Simulation summary

r2SCAN+rVV10 gives ScOI (scandium oxyiodide) in C2/m, monoclinic an average volume per atom of 22 Å^3/atom.

DFT (PBEsol) predicts that Lu2S in P-3m1 has an average volume per atom of 23 Å^3/atom.

r2SCAN+rVV10 predicts that As₂BaPd in Pmma, orthorhombic has an average volume per atom of 27 Å^3/atom.

r2SCAN+rVV10 predicts that As₄BrNaO₆ in P6/mmm, hexagonal has an average volume per atom of 17 Å^3/atom. Experimentally, As4BrNaO6 (Pnma) has a volume of 16.65 Å³/atom (diffraction).

r2SCAN+rVV10 gives Bi₂O₃Pb₃ in P2₁/m, monoclinic an average volume per atom of 25 Å^3/atom.

DFT (r2SCAN) gives AgAlZn in Pnma, orthorhombic an average volume per atom of 16 Å^3/atom.

DFT (PBE) gives ReRuTa₃W₅ in P4mm, tetragonal an average volume per atom of 16 Å^3/atom.

r2SCAN+rVV10 gives Cl₃La₃Ni in Pm3̄m, cubic an average volume per atom of 28 Å^3/atom.

DFT (r2SCAN) predicts that Al₂TiO₅ (dialuminium titanium pentaoxide) in Cm, monoclinic has an average volume per atom of 10 Å^3/atom.

r2SCAN+rVV10 predicts that BaCd3O4 in I-42m has an average volume per atom of 16 Å^3/atom.

DFT (r2SCAN) predicts that AlSn₂Y₅ in Cmcm, orthorhombic has an average volume per atom of 28 Å^3/atom.

DFT (r2SCAN) gives CuSn₄Te₅Tl in I4̄, tetragonal an average volume per atom of 32 Å^3/atom.

DFT (r2SCAN) predicts that Ag₂Ge₂Sr in I4/mmm, tetragonal has an average volume per atom of 22 Å^3/atom. Experimentally, it has a volume of 21.49 Å³/atom (diffraction).

r2SCAN+rVV10 gives CsCl-type indium monobismuthide an average volume per atom of 28 Å^3/atom. Experiment gives InBi (P4/nmm) a volume of 29.88 Å³/atom (diffraction).

r2SCAN+rVV10 gives CaCl₆GeK₂ in Fm3̄m, cubic an average volume per atom of 29 Å^3/atom.

r2SCAN+rVV10 gives Br₂F₄Sn₂Sr in I4/mmm, tetragonal an average volume per atom of 19 Å^3/atom.